Simulation summary

compound, space group, system, method, remark, VBM depth below vacuum [eV], experiment
2H delafossite InCuO₂, -, "(112̄0) surface plane, 6.6 Å thick film", PBE+D4, -, 4.60, -
Al₂GaP₂As, Imm2, "(0 1 0) surface plane, 11.7 Å thick film", GGA-PBE, -, 5.32, -
ZnBaF₄, Cmc2₁, "(0 1 0) surface plane, 21.8 Å thick film", GGA-PBEsol, -, 7.26, -
ordered Mg₀.₅Cd₀.₅S₀.₅Se₀.₅, R3m, "(112̄0) surface plane, 8.3 Å thick film", LAK, -, 6.57, -
SnPbO₂, P4/nmm, "atomically thin sheet, 4-layer", SCAN, -, 4.96, -
ordered InP₀.₅As₀.₅, R3m, "(112̄0) surface plane, 4.2 Å thick film", PBEsol+D3, -, 5.26, -
Al₅NP₄, Imm2, "(1 0 0) surface plane, 7.5 Å thick film", GGA-PBE, -, 5.65, -
ordered Mg₀.₅Zn₀.₅Se, R3m, "(112̄0) surface plane, 8.3 Å thick film", LAK, -, 6.38, -
SiO2, -, "(110) film, about 12 Å thick", GGA-PBEsol, -, 8.00, -
ordered AlP₀.₅As₀.₅, R3m, "(112̄0) surface plane, 5.9 Å thick film", LDA, -, 5.61, -
ordered YSc₀.₅In₀.₅N₂, I4/mmm, "(1 0 0) surface plane, 7.2 Å thick film", GGA-PBE, -, 3.44, -
Nb₂SeS₃Br₄, Cm, "atomically thin sheet, 3-layer", HSE06@PBE, -, 5.79, -
HfO2, P42/nmc, "(100) surface, 5.3 Å film", HSE06@PBE, -, 5.80, -
PtHfS₂Se₂, Pm, "atomically thin sheet, 2-layer", PBE+D3(BJ), doubtful, 4.93, -
AlSb, -, "(1 1 0) surface plane, 8.7 Å thick film", GGA-PBEsol, -, 4.89, ionisation energy = 5.22 eV ((110) face)
BiSbSe3, R3m, "sheet, 2 layers", PBE+D3(BJ), doubtful, 5.40, -
ordered Cd₀.₅Zn₀.₅Se, R3m, "(112̄0) surface plane, 10.3 Å thick film", GGA-PBEsol, -, 5.66, -
GaAgCaSb₂, P3m1, "(112̄0) surface plane, 9.1 Å thick film", GGA-PBEsol, -, 3.98, -
ordered Hf₀.₅Ti₀.₅O₂, I4̄m2, "(1 0 0) surface plane, 3.9 Å thick film", GGA-PBE, -, 7.19, -
TlCsClI, P4mm, "(1 1 0) surface plane, 3.5 Å thick film", HSE06@PBE, -, 5.46, -
AlGaO₃, R3̄, "(0001) surface plane, 13.3 Å thick film", GGA-PBEsol, -, 6.65, -
InSb, -, "(1 1 0) surface plane, 9.1 Å thick film", HSE, -, 4.92, "ionisation energy = 4.77 eV (single crystal, (110) face, 300 K, p-type, 5e14 cm-3, photoelectric emission)"
InGa₂P₂As, Imm2, "(0 1 0) surface plane, 18.0 Å thick film", GGA-PBEsol, -, 5.01, -
ordered W₀.₅Mo₀.₅Se₂, C2/m, "atomically thin sheet, 1 monolayer", LDA, -, 5.65, -